Calculated properties

[r2SCAN+U] Mg3FeO4 (I4/mcm): E(lowest non-FM order) − E(FM) = -75 meV per magnetic atom
[r2SCAN+U] wolframite-type manganese(II) molybdate (remark: not an altermagnet): current spin polarization along the optimal direction = 0.00 %, maximum altermagnetic spin splitting = 0.00 eV, average AM spin splitting = 0.000 eV
[r2SCAN+rVV10] AsSeI (P21/c): average volume per atom = 30.0 A^3/atom [measured: volume = 30.09 Å³/atom (diffraction)]
[DD-r2SCANH with spin-orbit coupling] Ra2GaSbS5 (Pnma): computed band gap Eg = 3.70 eV
[r2SCAN] IrSn2 (Fm-3m), (111) surface: γ_surf = 0.82 J/m2
[r2SCAN, harmonic] Mg2Pt (I4/mcm): lowest zone-center optical phonon frequency from r2SCAN (imaginary modes shown as negative) = 87 cm-1, maximum Γ-point phonon frequency ω_max (r²SCAN, no non-analytic term correction) = 305 cm-1, softest cell-doubling zone-boundary phonon in r2SCAN (imaginary frequencies given as negative) = 34 cm-1, frequency of the leading phonon instability in r²SCAN (negative, 0 if no mode is unstable) = 0 cm-1, phonon cutoff frequency from r2SCAN = 347 cm-1, r²SCAN mean phonon frequency = 183 cm-1
[r2SCAN] RbSr(CO3)F (P-6m2): average volume per atom = 16.6 A^3/atom [measured: volume = 16.65 Å³/atom (293 K, diffraction)]
[r2SCAN] BaAg2O2 (P-3m1), (10-11) surface (remark: perhaps lowered by a distortion): γ_surf = 0.36 J/m2
[r2SCAN] Y2MgSe4 spinel, (310) surface plane: γ_surf = 0.65 J/m2
[r2SCAN] double perovskite La2MgGeO6, (02-21) surface plane: γ_surf = 1.45 J/m2
[r2SCAN] ThBC (P4122): shear modulus of elasticity = 77 GPa, Young's modulus E = 193 GPa
[r2SCAN] AgCuGa2O4 (P-6m2): E_f = -1.46 eV/atom
[r2SCAN with spin-orbit coupling, self-consistent] Fe6Ge2Si (P-62m): self-consistent r2SCAN magnetocrystalline anisotropy constant K = -0.455 MJ/m³, MAE per magnetic atom (r2SCAN, self-consistent) = -0.052 meV
[OFR2] Ni7Pd3 (C2/m): magnetization M = 0.61 μ_B/atom
[r2SCAN] NaCu3Ti4O12 (Im-3): bulk modulus B = 225 GPa
[the RPA on formation and cohesion (on r2SCAN's orbitals)] TiNb3Al2C2 (P3m1): RPA cohesive energy = 6.42 eV/atom